Calculations on LiAsO2 (No. 11) with DFT (LDA) (remark: doubtful: it relaxed to a cell whose proportions differ from the given one's by over 8%) yield a lowest optical phonon at the zone centre (negative if imaginary) of 75.49 cm⁻¹. With PET-OMat-S (machine-learned potential), we obtain for Pd9Ni2Au (No. 123) a formation energy of -0.01 eV per atom. Calculations on PbMgSSe (No. 160) (under 6 GPa) with TASK yield a calculated band gap of 0.53 eV. Calculations on LaFeSe3 (No. 62) (ferromagnetic (001) sheets with alternating magnetization) with DFT-PBEsol yield a density of states within about 0.4 eV of the Fermi level of 0.849 states/eV per atom, a largest spin moment on one atom of 2.765 μB and an energy relative to the ferromagnetic start of 9.27 meV per Fe atom. With vdW-DF, we obtain for B5PBi2Sb2 (No. 119) a formation energy of 0.49 eV per atom. In the lab, unstrained Sb2Te3 (R-3m) shows a volume of 31.97 Å³/atom (302 K, diffraction). With HSE06+D3, we obtain for Sb2Te3 (P-3m1) (+1% uniaxial strain along [1-100]) a volume of 33.1 Å³ per atom. With DFT-HSE06, we obtain for Mg3Hg2ZnTe6 (No. 8) (in the Cd3Hg2ZnTe6 lattice) a calculated band gap of 1.56 eV. With DFT-r2SCAN, we obtain for La2Co2PbGe3Si2 (Cm) a density of 7.580 g/cm³, a mean distance to the nearest neighbour of 2.471 Å, a lattice constant a of 11.70 Å, a lattice constant b of 12.44 Å, a lattice constant c of 6.235 Å and a β of the conventional cell of 122.2 °. With mBEEF, we obtain for Sr2RuMnO6 (No. 87) (remark: not the ground state) a largest spin moment on one atom of 2.706 μB. With TASK, we obtain for YZnPS (No. 166) a calculated smallest direct gap of 2.055 eV. Calculations on Pd2Cu3In2 (No. 12) with DFT-PBEsol yield a lowest optical phonon at the zone centre (negative if imaginary) of 65.81 cm⁻¹. With DFT-PBEsol, we obtain for NiInSn (No. 216) (remark: without LO-TO splitting) a highest zone-center phonon frequency of 181 cm⁻¹. With DFT-r2SCAN, we obtain for Ni3Cu7 (No. 8) a volume of 11.1 Å³ per atom. With DFT-PBEsol, we obtain for AlGa (R-3m) (-1% biaxial strain in the (0001) plane) (remark: doubtful: the k-mesh, or the interpolation on it, may be too coarse) an energy relative to the unstrained cell of 1.427 meV/atom and a mean in-plane stress, positive in tension of -1.372 GPa. With r²SCAN+rVV10, we obtain for alpha-GeS a mean electron effective mass of 0.29 electron masses. With DFT-HSE06, we obtain for Pb3Zn5S8 (P3m1) (on the lattice of Pb3Cd5S8) a calculated smallest direct gap of 1.320 eV. Calculations on 4H-GeC (ε = -4.5% along [0001], all other strain components zero) with GFN1-xTB (tight binding) yield a hole mass (harmonic mean over directions) of 0.542 m_e, an energy relative to the unstrained cell of 30.14 meV/atom and a uniaxial stress, positive in tension of -17.94 GPa. With DFT-PBEsol, we obtain for TaVIr2 (I4/mmm) (remark: doubtful) an energy relative to the P4/mmm order with 0% unlike pairs of 4.386 meV/atom. With DFT-PBEsol, we obtain for TiPtAg2 (No. 11) (remark: without LO-TO splitting) a highest zone-center phonon frequency of 243 cm⁻¹. With DFT-HSE06, we obtain for Sr2AlNbO6 (No. 225) a mean electron effective mass of 0.87 electron masses. Calculations on Na3Cu3Zn2NiO6 (No. 157) with PBEsol+SOC yield a calculated band gap of 0.00 eV. Calculations on AgCuIn2S4 (No. 121) with N12 yield a lowest optical phonon at the zone centre (negative if imaginary) of 53.16 cm⁻¹, an onset of strong absorption (10 per μm) of 1.929 eV, a reflectance at 589 nm of 24.73 %, a refractive index at 589 nm of 2.822, an extinction coefficient at 589 nm of 0.625 and a refractive index at 193 nm of 2.108. With AM05, we obtain for In2PbFeCl6 (No. 148) (ε = -2.4% along [11-20], all other strain components zero) a calculated band gap of 0.00 eV. Calculations on GaBNSb (P3m1) (at 3 GPa) with rev-vdW-DF2 yield a density of states within about 0.4 eV of the Fermi level of 0.150 states/eV per atom. With HSE06+D3, we obtain for LaBr3 (R-3) a bulk modulus of 8 GPa. In experiments on Pd2Si (P-62m), the volume is 13.94 Å³/atom (diffraction). Calculations on Pd2Si (Fm-3m) with optB86b-vdW yield a volume of 15.4 Å³ per atom. In the lab, unstrained Rh (Fm-3m) shows a volume of 13.75 Å³/atom (diffraction). With GFN1-xTB (tight binding), we obtain for fcc Rh (uniaxial strain ∥ [111]: +2.4%) a volume of 14.4 Å³ per atom. Calculations on MnAg3Zn4 (P4/mmm) with MACE-MPA-0 (machine-learned potential) yield a bulk modulus of 82 GPa. Calculations on Ba2Mo2PO5 (No. 123) with DFT-PBEsol yield a formation energy of -2.04 eV per atom. Calculations on Pb2ErNbO6 (Fm-3m) with DFT-PBEsol yield a volume of 14.3 Å³ per atom. In experiments on SrZnF4 (I41/a), the refractive index is 1.455 (at 589 nm, mean index of uniaxial crystal). Calculations on SrZnF4 (No. 63) with HSE06+BSE yield a binding energy of the lowest direct exciton of 1.589 eV, an energy of the lowest bright exciton of 4.878 eV and a refractive index at 589 nm with excitons of 1.491. Calculations on BaSiAs2O8 (No. 12) with DFT-HSE06 yield a volume of 13.5 Å³ per atom.